Within r2SCAN meta-GGA, Ag2ZnGeTe4 [I-42m] is found to have a calculated Eg of 0.0 eV.
CO2 [Pa-3] was studied in MACE-MPA-0+D3(BJ) (machine-learned potential), where its cell volume per atom equals 17 Å3/atom. When it is measured, the volume is 14.82 Å³/atom (150 K, diffraction).
Within GW (G0W0@PBEsol), vacancy-ordered double perovskite Rb2TeCl6 [Fm-3m] is found to have a calculated Eg of 4.1 eV. In experiments on it, the optical gap is 2.38 eV (300 K, diffuse reflectance).
Within BEEF-vdW, Sc4TiMnCo6 [P-3m1] is found to have a total magnetic moment per atom of 0.3 μB per atom.
Within r2SCAN meta-GGA, Cu3NbSe3Te [R3m] is found to have an E_form of -0.6 eV/atom.
Within DFT (PBEsol), Y5ScFe2O2 [Amm2] (remark: doubtful) is found to have a DOS near EF (about ±0.2 eV) of 0.697 states/eV per atom, a spin polarisation in the vicinity of the Fermi level of -4.28 % and a maximum site-projected spin moment of 1.018 μB.
C8H6Te2 [P21/c] (at 1 GPa) was studied in r2SCAN meta-GGA, where its effective mass of electrons equals 1.81 m_e.
LaRu12 [I4/mmm] was studied in PET-OMat-S (machine-learned potential), where its elastic constant C44 equals 55.39 GPa, its Poisson's ratio (Hill) equals 0.300, its longitudinal wave velocity of the polycrystalline aggregate equals 4.990 km/s, its speed of sound (shear waves, polycrystal) equals 2.666 km/s and its Debye characteristic temperature from elastic data equals 353.9 K.
Within DFT (PBEsol), VFe8 [I4/mmm] (-0.75% biaxial strain in the (001) plane) (remark: doubtful) is found to have a cell volume per atom of 11 Å3/atom.
Within r2SCAN meta-GGA, Ag7Ni2 [I4/mmm] (I4/mmm symmetry prior to optimization) is found to have a DOS near EF (about ±0.2 eV) of 0.529 states/eV per atom.
Within DFT (PBEsol), SrCaSnGeSe4 [P1] (remark: doubtful: it relaxed to a cell whose proportions differ from the given one's by over 8%) is found to have a cell volume per atom of 27 Å3/atom.
MgZrRuRh [P-42m] was studied in HSEsol+SOC, where its calculated Eg equals 0.0 eV.